Q: What does r2SCAN, at 300 K with vibrations give for MoCrAl3Si in C2?
A: The V(300 K) from r2SCAN with phonon contributions is 14.57 A^3/atom.

Task: estimate the r2SCAN, at 300 K with vibrations result for CaY2Al6 in I41/amd.
Answer: V(300 K) from r2SCAN with phonon contributions 20.72 A^3/atom

Experiment gives Li3NbO4 (C2/m) a volume of 9.39 Å³/atom (20 K, diffraction).
Task: estimate the r2SCAN, at 300 K with vibrations result for Li3NbO4 in I-42m.
Answer: V(300 K) from r2SCAN with phonon contributions 11.59 A^3/atom

Task: estimate the r2SCAN, at 300 K with vibrations result for ZrNi2Sb in #194.
Answer: V(300 K) from r2SCAN with phonon contributions 15.99 A^3/atom

Q: What does r2SCAN, at 300 K with vibrations give for TcSc3Ba4O12 in #229?
A: The V(300 K) from r2SCAN with phonon contributions is 14.18 A^3/atom.